## CaRh₂C₂ (Fddd, orthorhombic)
r2SCAN+SOC results
volume: 13.6 Å³/atom

## Sn₄Se₅S (P2/m, monoclinic)
HSE06+D3(BJ) results
volume: 24.1 Å³/atom

## CN (Pnnm, orthorhombic), -1% strain applied along the [010] axis
optB88-vdW results
volume: 6.2 Å³/atom

## FeRu₃Ga₁₂ (Amm2, orthorhombic)
HSE06 results
volume: 17.0 Å³/atom

## ZnCd₂S₂Te (Cm, monoclinic)
Stillinger-Weber (force field) results
volume: 25.8 Å³/atom

## PbP (R3m, rhombohedral)
LDA results
volume: 26.7 Å³/atom

## Cd₂SnGeBr₈ (P1̄, triclinic)
LDA results
volume: 28.4 Å³/atom

## BaCuAgVS₄ (C2, monoclinic)
HSE06 results
volume: 23.4 Å³/atom

## Ta₂AlGaB₂ (Pm, monoclinic)
LDA results
volume: 12.1 Å³/atom

## CsCdP (P4/nmm, tetragonal)
r²SCAN results
volume: 30.1 Å³/atom

## AgHg₂GaS₄ (I4̄2m, tetragonal)
r2SCAN+D3(BJ) results
volume: 23.3 Å³/atom

## AlPd₂Ga (Cmcm, orthorhombic)
AM05 results
volume: 14.2 Å³/atom

## CaLa2Hg3 (P4/mmm)
PET-OMAD-S (machine-learned potential) results
volume: 27.4 Å³/atom

## BaV2F6 (P-31m)
r²SCAN results
remark: not the ground state
volume: 16.2 Å³/atom

## MgZrIrCo (F-43m), +1.5% biaxial strain in the (110) plane
GGA-PBEsol results
volume: 15.5 Å³/atom

## Ru₄AlGe₃ (Im3̄m, cubic)
LAK results
volume: 13.9 Å³/atom

## Sr₄Ir₄TlCdSi₂ (I4mm, tetragonal)
PET-OMat-S (machine-learned potential) results
volume: 24.7 Å³/atom

## KAu (Cmcm)
SOGGA11 results
volume: 41.2 Å³/atom

## SnSiO₄ (P2/c, monoclinic)
r²SCAN results
volume: 9.6 Å³/atom

## Na3Ag3As2 (R-3m)
HSE06 results
volume: 23.8 Å³/atom

## Ti₂ZnSn (P4/mmm, tetragonal)
r²SCAN results
volume: 17.0 Å³/atom

## Ag₃BiSe₄ (C2/m, monoclinic)
SevenNet-0 (machine-learned potential) results
volume: 23.9 Å³/atom

## Ba₂AuSb (R3̄m, rhombohedral)
GGA-PBEsol results
volume: 33.4 Å³/atom

## Al₄GeO₈ (C2/m, monoclinic)
GGA-PBEsol results
volume: 10.0 Å³/atom

## Si₂SnGe (Cc, monoclinic)
HSE06 results
volume: 23.9 Å³/atom

## MgSiO3 (R3c), at 6 GPa
revTPSS results
volume: 8.3 Å³/atom
measured: MgSiO3 (Pbca) at ambient pressure: volume 10.42 Å³/atom (diffraction)

## Nb₅Mo (Cmmm, orthorhombic)
TM results
volume: 17.4 Å³/atom

## AgAl (P4mm, tetragonal)
r²SCAN results
volume: 16.5 Å³/atom
measured: AgAl (R-3m): volume 17.18 Å³/atom (diffraction)

## Sc₂InAl₂N₅ (C2/m, monoclinic), (001) plane strained biaxially by -1%
r²SCAN results
volume: 10.3 Å³/atom

## MgHg₂Zn₃Te₆ (P3m1, trigonal)
vdW-DF3-opt1 results
volume: 31.4 Å³/atom

## Ir₂Si (Fm3̄m, cubic)
HSEsol results
volume: 14.3 Å³/atom

## Ag₂CuSn (Amm2, orthorhombic)
r²SCAN results
volume: 18.2 Å³/atom